{"compound": "HfMoGe4", "space_group": "No. 12", "method": "r²SCAN", "remark": "without LO-TO splitting", "highest phonon wavenumber at q = 0 (without LO–TO splitting) [cm-1]": 225}
{"compound": "Zr3Ga", "space_group": "No. 194", "method": "MS1", "formation enthalpy [eV atom⁻¹]": -0.34}
{"compound": "HfCu2Zn", "space_group": "No. 123", "method": "GGA-PBEsol", "electronic density of states near the Fermi level (within about 0.2 eV) [states/eV per atom]": 0.830, "modulus of rigidity (Hill average) [GPa]": 41.99, "Young's modulus (Voigt–Reuss–Hill average) [GPa]": 113.9, "elastic stiffness constant C11 [GPa]": 174.1, "elastic stiffness constant C12 [GPa]": 100.6, "elastic stiffness constant C13 [GPa]": 122.9}
{"compound": "Ge3Si", "space_group": "No. 160", "system": "(0001) biaxial strain, ε = +1%", "method": "HSE", "calculated lowest direct bandgap [eV]": 0.870, "E(ε) − E(0) [meV atom⁻¹]": 2.811, "half-trace of the in-plane stress tensor (compression negative) [GPa]": 1.860}
{"compound": "B1 GaP", "method": "r²SCAN", "density ρ [g/cc]": 4.983, "nearest-neighbor distance averaged over all atoms [Å]": 2.560, "lattice constant a [Å]": 5.120, "average Ga-site bond length (6 nearest neighbors) [Å]": 2.560, "measured": "GaP (zincblende, F-43m): density 4.129 g/cm³"}
{"compound": "Ga2BP3", "space_group": "No. 156", "system": "+1.2% strain applied along the [0001] axis", "method": "GW (G0W0@HSE06)", "calculated lowest direct bandgap [eV]": 2.019}
{"compound": "LaPtP", "space_group": "P-6m2", "method": "r²SCAN", "average volume per atom [A^3/atom]": 21.2}
{"compound": "BaCaZnSb2", "space_group": "No. 36", "method": "GGA-PBEsol", "frequency of the lowest Γ-point optical mode (negative values denote imaginary frequencies) [cm-1]": 50.06}
{"compound": "NaBaSrO6I", "space_group": "No. 146", "method": "r²SCAN", "remark": "without LO-TO splitting", "highest phonon wavenumber at q = 0 (without LO–TO splitting) [cm-1]": 675}
{"compound": "SrTa2O6", "space_group": "C2/m", "method": "r²SCAN", "direction-averaged optical dielectric constant": 3.613, "directionally averaged long-wavelength refractive index": 1.901}
{"compound": "MoWFe8", "space_group": "No. 65", "method": "PET-OMat-S (machine-learned potential)", "average volume per atom [A^3/atom]": 12.4}
{"compound": "Zr4N2TeSe", "space_group": "No. 187", "method": "TPSS", "formation enthalpy [eV atom⁻¹]": -1.44}
{"compound": "Ba2ScSbO6", "space_group": "No. 225", "system": "+2.25% biaxial (001) strain at constant perpendicular cell length", "method": "r2SCANh+SOC", "calculated energy band gap [eV]": 4.68, "measured": "unstrained Ba2ScSbO6 (Fm-3m): band gap 4.2 eV (powder, diffuse reflectance)"}
{"compound": "Pt2Cu2Al", "space_group": "No. 139", "method": "GGA-PBEsol", "electronic density of states near the Fermi level (within about 0.2 eV) [states/eV per atom]": 0.218, "modulus of rigidity (Hill average) [GPa]": 67.98, "Young's modulus (Voigt–Reuss–Hill average) [GPa]": 183.4, "elastic stiffness constant C11 [GPa]": 316.5, "elastic stiffness constant C12 [GPa]": 128.0, "elastic stiffness constant C13 [GPa]": 186.8}
{"compound": "ZnCd4S2Se3", "space_group": "R3m", "system": "-1% biaxial strain in the (0001) plane", "method": "GGA-PBEsol", "E(ε) − E(0) [meV atom⁻¹]": 1.455, "half-trace of the in-plane stress tensor (compression negative) [GPa]": -0.918}
{"compound": "theta-MnN", "space_group": "I4/mmm", "method": "r²SCAN", "average volume per atom [A^3/atom]": 9.2}
{"compound": "Zr3HfCu2", "space_group": "No. 123", "method": "LDA", "average volume per atom [A^3/atom]": 17.9}
{"compound": "ZnIn4N4S", "space_group": "R3m", "method": "PET-OMat-S (machine-learned potential)", "remark": "without LO-TO splitting", "highest phonon wavenumber at q = 0 (without LO–TO splitting) [cm-1]": 561}
{"compound": "Mg2Si2PSb3", "space_group": "C2", "method": "r2SCAN+D3(BJ)", "average volume per atom [A^3/atom]": 27.1}
{"compound": "NaLuSb2O6", "space_group": "No. 146", "system": "lattice parameters set to NaLuBi2O6 values", "method": "GAM", "direction-averaged optical dielectric constant": 4.643, "directionally averaged long-wavelength refractive index": 2.155, "birefringence (n_e − n_o)": 0.021}
{"compound": "MgIn2SnAs4", "space_group": "I-42m", "system": "at 2 GPa", "method": "LDA", "average volume per atom [A^3/atom]": 26.6}
{"compound": "Ga2S2Te", "space_group": "No. 9", "system": "-3% strain applied along the [100] axis", "method": "B1WC", "calculated energy band gap [eV]": 2.64}
{"compound": "Mg2CdZnTe4", "space_group": "No. 8", "system": "-1.5% strain applied along the [010] axis", "method": "DD-RSH-CAM", "calculated energy band gap [eV]": 2.71}
{"compound": "Ca3S2Se", "space_group": "No. 164", "method": "HSE", "calculated energy band gap [eV]": 3.14}
{"compound": "TiTaNi2Al4", "space_group": "No. 25", "method": "GGA-PBEsol", "remark": "without LO-TO splitting", "highest phonon wavenumber at q = 0 (without LO–TO splitting) [cm-1]": 375}
{"compound": "KSr2O6I", "space_group": "No. 148", "system": "(11-20) biaxial strain, ε = +1.5%", "method": "SevenNet-l3i5 (machine-learned potential)", "remark": "doubtful: the cells may differ in a second way, such as a distortion that only some of them made, so their differences needn't come from the stated change", "average volume per atom [A^3/atom]": 16.3}
{"compound": "InPCl6", "space_group": "No. 149", "method": "BEEF-vdW", "frequency of the lowest Γ-point optical mode (negative values denote imaginary frequencies) [cm-1]": -88.74}
{"compound": "Ca3Al4Ga2", "space_group": "No. 189", "method": "MACE-MPA-0 (machine-learned potential)", "remark": "without LO-TO splitting", "highest phonon wavenumber at q = 0 (without LO–TO splitting) [cm-1]": 239}
{"compound": "ScPtPd2", "space_group": "No. 123", "system": "at 10 gigapascals", "method": "GGA-PBEsol", "remark": "without LO-TO splitting", "highest phonon wavenumber at q = 0 (without LO–TO splitting) [cm-1]": 248}
{"compound": "Ir6Zn3Al2Ga", "space_group": "Immm", "method": "r²SCAN", "electronic density of states near the Fermi level (within about 0.4 eV) [states/eV per atom]": 0.266}
{"compound": "SrHfO3", "space_group": "Imma", "method": "HSE", "calculated lowest direct bandgap [eV]": 5.725, "measured": "SrHfO3 (Pnma): band gap 6.1 eV (film, spectroscopic ellipsometry)"}
{"compound": "GaAl2N2Sb", "space_group": "No. 8", "method": "MGGAC", "electronic density of states near the Fermi level (within about 0.2 eV) [states/eV per atom]": 0.134}